Calculated properties

Experimentally, undoped Al1 N1 O8 Si1 Y4 (P21/c) has a band gap of 4.56 eV (powder, 295 K, diffuse reflectance).
Q: What does HSE06 give for C_N in Al1 N1 O8 Si1 Y4 [P21/c, #14] (1 of 4 replaced)?
A: The calculated largest gap near EF is 2.219 eV, the calculated E_LUMO − E_HOMO is 2.219 eV, the net spin magnetic moment per cell is 1 μB and the maximum local spin moment is 0.420 μB.

Measurements on undoped Mg0.5Zn0.5Ga2O4 (alloy, spinel, Fd-3m) find an optical gap of 4.75 eV (single crystal, pseudo-direct, optical absorption).
Task: estimate the GW (G0W0@HSE06) result for Al_Ga (4-fold site) in ordered Mg0.5Zn0.5Ga2O4 [R3m, #160] (1 of 16 replaced).
Answer: calculated largest gap near EF 5.085 eV and calculated E_LUMO − E_HOMO 5.085 eV

Q: What does HSE06 give for Pb7 S5 Se1 Te1 [Imm2, #44]?
A: The calculated largest gap near EF is 0.627 eV and the calculated E_LUMO − E_HOMO is 0.627 eV.

Q: What does GW (G0W0@HSE06) give for Pb substituting for In (site 1 of 2) in ZnIn2MnO6 [R3] (1 in 8) (remark: doubtful)?
A: The calculated largest gap near EF is 1.730 eV.

Q: What does r2SCAN+rVV10 give for Mg_Ni in trirutile-type nickel tantalate (1 of 4 replaced)?
A: The calculated largest gap near EF is 2.433 eV and the calculated E_LUMO − E_HOMO is 2.433 eV.

Task: estimate the r2SCAN+SOC result for Cu_i (q = 0) in barium lead oxide [Imma, #74] (30-atom simulation cell).
Answer: calculated largest gap near EF 0.420 eV and calculated E_LUMO − E_HOMO 0.000 eV

Task: estimate the AM05 result for Nb1 O5 Ta1 [P2/m, #10].
Answer: calculated largest gap near EF 1.752 eV and calculated E_LUMO − E_HOMO 1.752 eV

Q: What does HSE06 give for scandium sesquitelluride [P-1, #2]?
A: The calculated largest gap near EF is 0.838 eV and the calculated E_LUMO − E_HOMO is 0.838 eV.

Q: What does PBEsol+SOC give for Hf2 O9 Pb3 Sn1 [P3m1, #156]?
A: The calculated largest gap near EF is 2.817 eV and the calculated E_LUMO − E_HOMO is 2.817 eV.

When undoped CdSe (phase not stated) is measured, the band gap is 1.7 eV (bulk macrocrystals).
Task: estimate the HSE06 result for Hf_Cd in rock-salt cadmium(II) selenide (6.25% Hf substitution).
Answer: calculated largest gap near EF 0.403 eV and calculated E_LUMO − E_HOMO 0.000 eV

Task: estimate the r2SCAN result for Ba1 Cd2 Cs2 Te4 [P-1, #2].
Answer: calculated largest gap near EF 1.861 eV and calculated E_LUMO − E_HOMO 1.861 eV

Experiment gives undoped InS (Pnnm) a band gap of 1.9 eV (single crystal, 300 K, optical measurements).
Q: What does HSE06 give for Te substituting for In in InS [Pnnm] (1 in 16)?
A: The calculated largest gap near EF is 1.358 eV and the calculated E_LUMO − E_HOMO is 0.000 eV.

When Zn3V2O8 (Cmce) is measured, the band gap is 2.96 eV (powder, UV-vis absorption edge with integrating sphere).
Q: What does HSE06 give for alpha-trizinc divanadate?
A: The calculated largest gap near EF is 4.298 eV and the calculated E_LUMO − E_HOMO is 4.298 eV.

When undoped NiMoO4 (P2/c) is measured, the band gap is 1.7 eV (polycrystal, 295 K, optical reflectance edge).
Q: What does HISS give for Cr_Ni in wolframite-type nickel(II) molybdate (1 of 4 replaced) (remark: not the ground state)?
A: The calculated largest gap near EF is 2.687 eV, the calculated E_LUMO − E_HOMO is 0.000 eV, the net spin magnetic moment per cell is 8 μB and the maximum local spin moment is 2.576 μB.

Task: estimate the HISS result for a neutral Ac vacancy in a sheet of AcFBrI (36-atom cell).
Answer: calculated largest gap near EF 2.270 eV, calculated E_LUMO − E_HOMO 1.876 eV, net spin magnetic moment per cell 1 μB and maximum local spin moment 0.478 μB

Q: What does HSE06 give for ordered AlAs0.75Sb0.25 [I212121, #24]?
A: The calculated largest gap near EF is 1.924 eV and the calculated E_LUMO − E_HOMO is 1.924 eV.

Q: What does PBEsol give for Al3 As2 Sb1 [Pmn21, #31]?
A: The calculated largest gap near EF is 0.600 eV and the calculated E_LUMO − E_HOMO is 0.600 eV.

Q: What does r2SCAN give for As substituting for Se in antifluorite Na2Se [Fm-3m] (1 in 8)?
A: The calculated largest gap near EF is 1.730 eV and the calculated E_LUMO − E_HOMO is 0.000 eV.

Experiment gives undoped SiC (21R, R3m) a band gap of 2.86 eV (4.2 K, indirect, exciton gap (exciton binding energy not added)).
Task: estimate the r2SCAN+rVV10 result for Cd_Si (site 3 of 7) in 21R-carborundum [R3m, #160] (4.76% Cd substitution) (remark: doubtful: the cell isn't fully relaxed).
Answer: calculated largest gap near EF 1.160 eV and calculated E_LUMO − E_HOMO 0.028 eV

Task: estimate the HISS result for Cr_Cd in cadmium indium oxide [I41/amd, #141] (1 of 4 replaced) (remark: doubtful).
Answer: calculated largest gap near EF 1.883 eV

Q: What does rMS-RPBEl give for V_Sn (q = 0) (site 1 of 5) in O8 Sn7 Zn1 [Amm2, #38] (32-atom simulation cell)?
A: The calculated largest gap near EF is 0.929 eV and the calculated E_LUMO − E_HOMO is 0.132 eV.

Task: estimate the PBEsol+U result for Ge_Ga (site 2 of 2) in Al3 As7 Ga4 [P1, #1] (1 of 8 replaced).
Answer: calculated largest gap near EF 0.661 eV and calculated E_LUMO − E_HOMO 0.000 eV

As measured, ZnCN2 (I-42d) has a band gap of 4.32 eV (indirect gap).
Task: estimate the DSH result for zinc carbodiimide [I-42d, #122].
Answer: calculated largest gap near EF 6.154 eV and calculated E_LUMO − E_HOMO 6.154 eV

Q: What does HSE06 give for Cd2 Mg1 Te6 Zn3 [Pmm2, #25]?
A: The calculated largest gap near EF is 1.999 eV and the calculated E_LUMO − E_HOMO is 1.999 eV.